When hexagonal HfNbCSn in No. 187 (in the VNbCSn lattice) is calculated with r2SCAN+SOC, the computed bandgap energy is 0.0 eV. Experimentally, unstrained RuSi (P213) has a band gap of 0.31 eV (activated resistivity). When CsCl-type ruthenium monosilicide (under +3.38% shear between [110] and [001]) is calculated with r²SCAN, the computed bandgap energy is 0.0 eV. When V2Al3 in P-1 is calculated with HSE06, the computed bandgap energy is 0.0 eV. We ran HSE12s on BaMgAg2 in R-3m and found that its computed bandgap energy is 0.0 eV. We ran HSE06 on monoclinic In2BNP2 in No. 8 and found that its computed bandgap energy is 0.5 eV. We ran r2SCAN+rVV10 on Cu2AlBSe4 in I-4 (-1.5% uniaxial strain along [001]) and found that its computed bandgap energy is 1.8 eV. We ran HSE06 on tetragonal PtZnAg2 in No. 99 (in the PtAuAg2 lattice) and found that its computed bandgap energy is 0.0 eV. We ran HSE06 on CaLaAuCu in P3m1 and found that its computed bandgap energy is 0.0 eV. We ran r2SCAN+SOC on cubic YRu in No. 221 and found that its computed bandgap energy is 0.0 eV. When MgNa2SnTe4 in I-4 (on the lattice of MgAg2SnTe4) is calculated with r²SCAN, the computed bandgap energy is 1.9 eV. We ran DD-r2SCANH on MgS2 in Pnnm and found that its computed bandgap energy is 3.6 eV. When orthorhombic SrPtSi3 in No. 42 is calculated with SG4, the computed bandgap energy is 0.0 eV. When monoclinic ZrPt2S2Se4 in No. 12 is calculated with HSE06, the computed bandgap energy is 1.2 eV. We ran SCAN+rVV10 on rhombohedral CdGa4P4Se in No. 160 and found that its computed bandgap energy is 1.5 eV. We ran HSE06 on orthorhombic Mo2CoB2 in No. 71 (under biaxial strain of +1% in the (001) plane) and found that its computed bandgap energy is 0.0 eV. When tetragonal Mg2CdZnO4 in No. 115 (at 4 gigapascals) is calculated with evGW0@r2SCAN, the computed bandgap energy is 3.5 eV.